When Bi (R-3m) is measured, the volume is 34.99 Å³/atom (4 K, diffraction). When rhombohedral Bi (R-3m, #166) is calculated with PW91, the cell volume per atom is 36.7 Å^3/atom. We ran DFT (PBEsol) on InAuSb2 (indium gold antimonide) (P3m1, #156) and found that its cell volume per atom is 31.0 Å^3/atom. In experiments on Sn (I41/amd), the highest zone-centre phonon is 125.1 cm⁻¹ (beta-Sn, body-centred tetragonal, 300 K, Raman scattering). We ran GFN1-xTB (tight binding) on beta-Sn (remark: without LO-TO splitting) and found that its highest Γ-point phonon frequency is 210 cm-1. We ran PW91 on intermetallic Fe2PtNi9 (P4/mmm, #123) (biaxially strained by +4.5% in the (100) plane) and found that its electronic density of states near the Fermi level (within about 0.4 eV) is 1.098 states/eV per atom, its spin polarisation of the electronic states near the Fermi level is -52.65 % and its largest atomic spin magnetic moment is 2.863 Bohr magnetons.